PaGeTe (I4/mmm) | r2SCAN, intrinsic part, bands filled at 300 K (remark: without its moments) | unconventional spin Hall conductivity (r²SCAN, spin polarisation along the spin flow) 169 ħ/e S/cm | r2SCAN SHC -278 ħ/e S/cm
Sc5Ta2B13 (Cmcm) | r²SCAN | theoretical density 6.07 g cm⁻³ | decomposition energy (negative if stable) 37 meV/atom | E_coh 6.72 eV/atom | density of states at the Fermi level 0.23 per eV per atom
KTlZnSiTe4 (I222) | HSE06 | calculated minimum direct energy gap 2.24 eV | calculated Eg (with SOC) 1.85 eV | theoretical density 5.54 g cm⁻³ | decomposition energy (negative if stable) 9 meV/atom
Rh3ZnGa2(110) surface (P4/mmm) | r²SCAN | work function 4.72 eV
Cr2Ti3GeO11 (P-1) | r2SCAN+U | theoretical density 4.78 g cm⁻³ | decomposition energy (negative if stable) 20 meV/atom
ZnSnTe2 (R3m), temperature: 600, bands: hse06, carriers: holes, doping: 19 | AMSET without the carriers' screening of phonons (r2SCAN's bands fitted to HSE06's, with spin-orbit coupling) | inverse hole lifetime due to polar phonons in the impurity-free crystal at 600 K 141.5 per ps | AMSET-predicted Seebeck coefficient α at nh = 10¹⁹ cm⁻³ and T = 600 K 315 μV K⁻¹
KGeNbO5 (Pna2_1) | r2SCAN+rVV10 | K0 66 GPa
Sn5SiO3 (P2_1) | Meep, on r2SCAN | ER of the wire-grid polarizer (WGP) at 365 nm 31.9 dB | optical transmission through the wire-grid polarizer (WGP) at 365 nm 65 %
sulvanite-type Cu3VTe4 (P-43m), temperature: 300 | derived from AMSET without the carriers' screening of phonons (r2SCAN's bands fitted to HSE06's, with spin-orbit coupling), and from the phonons' Boltzmann equation (r2SCAN+rVV10) | ZT_max (n-type, T = 600 K, κph scaled from 300 K) 0.72
BiSbSe3S (Cm), temperature: 300 | r2SCAN+rVV10 | largest eigenvalue of κ_lat (r2SCAN, phonon BTE, T = 300 K) 2.31 W m⁻¹ K⁻¹ | κL (avg., isotopically pure, 300 K, r2SCAN-BTE) 1.17 W m⁻¹ K⁻¹ | τ_4ph⁻¹/τ_tot⁻¹ for heat-carrying modes (r2SCAN-BTE, T = 300 K) 12.5 % | phonon mean free path at which the normalized cumulative κL reaches 0.5 (BTE with r2SCAN, T = 300 K) 12.4 nm | lattice thermal conductivity along the a axis at room temperature from the Boltzmann transport equation with r2SCAN 0.85 W m⁻¹ K⁻¹ | lattice thermal cond. κ_latt ∥ b (T = 300 K, r2SCAN, Boltzmann eq.) 2.31 W m⁻¹ K⁻¹
C14 ScMn2 (P6_3/mmc), spin-paired calculation | r²SCAN | V/N 13.6 Å^3/atom
CdZnSe2 (P3m1) | r²SCAN | calculated minimum direct energy gap 1.24 eV; vs measured: CdZnSe2 (alloy, F-43m): band gap 2.1 eV (experimental value quoted from Adachi's 2009 compilation)
HfSe4 (P2_1/m) | rev-vdW-DF2 | calculated band gap 0.37 eV
CaGdTiTaO7 (Imma) | r²SCAN | maximum local magnetic moment 6.82 μB | E(lowest non-FM order) − E(FM) -2 meV per magnetic atom
V2MoO8 (Cmm2) | r2SCAN+rVV10 | V/N 12.9 Å^3/atom; vs measured: volume 13.18 Å³/atom (diffraction)
Heusler Ru2TiSi | r²SCAN | formation energy per atom -0.97 eV/atom
β-trigermanium tetranitride | r²SCAN | rigidity modulus 88 GPa | tensile modulus 230 GPa; vs measured: Ge3N4 (γ, spinel, Fd-3m): shear modulus 141 GPa (nanoindentation)
TiW2Os (F-43m) | r2SCAN, for the best-conducting or the mean polarisation (remark: above a zero of ε1 at 0.49 eV that is too damped to count) | lowest plasmon resonance energy (max-conductivity or avg. polarization) 16.20 eV
orthorhombic bismuth orthotantalate | r2SCANh | formation energy per atom -2.42 eV/atom
Ba2WO5 (P4mm), (100) surface | r²SCAN (remark: perhaps lowered by a distortion) | surface formation energy 0.55 J/m²
Pr3Th4N7(02-21) surface (R3) | r²SCAN | surface formation energy 1.31 J/m²
Ti5Pt3 (P6_3/mcm) | r²SCAN | K0 175 GPa
Zr10Ir9AuGe2Sb8 (Cm) | r2SCAN+rVV10 | V/N 20.7 Å^3/atom
NbVP4 (Cm) | r²SCAN | formation energy per atom -0.69 eV/atom
SmAl2C2 (P6_3/mmc) | r²SCAN | rigidity modulus 120 GPa | tensile modulus 284 GPa
tetragonal InTe (I4/mcm) | r²SCAN | magnetic moment 0.00 μB/atom
TiNbO3N (Imm2) | r²SCAN | formation energy per atom -2.59 eV/atom
plutonium(VI) oxide (PuO3) (C2/c) | r²SCAN | maximum local magnetic moment 1.79 μB | μ_0M_s 0.35 T | E(lowest non-FM order) − E(FM) 13 meV per magnetic atom
wurtzite AlN (P63mc), temperature: 300 | HSE06 | component of the lattice thermal conductivity tensor along c at room temperature (DFT-HSE06, BTE) 311.84 W m⁻¹ K⁻¹; vs measured: thermal conductivity 285 W/(m K) (hexagonal)
Sr8Ni7H24 (P-3m1) | r²SCAN | maximum local magnetic moment 0.69 μB | μ_0M_s 0.00 T | absolute value of the spin polarization at EF 0.00 %
LiDy2Rh (Fm-3m) | phonons alone in r2SCAN, at 300 K | electron MFP at room temperature from r²SCAN 8.3 nm
CaNbPd6(100) surface (Fm-3m) | GGA-PBEsol | surface formation energy 1.89 J/m²